Benchmark for C3H7FeN2O2S (P-1)

### Volume
| source | value | notes |
|---|---|---|
| HSE06+D3 | 10.86 Å³/atom | calculated |
| r2SCAN+D3(BJ) | 10.58 Å³/atom | calculated |
| rVV10 | 10.67 Å³/atom | calculated |
| r2SCAN+rVV10 | 10.25 Å³/atom | calculated |
| measured | 11.21 Å³/atom | 273 K, diffraction |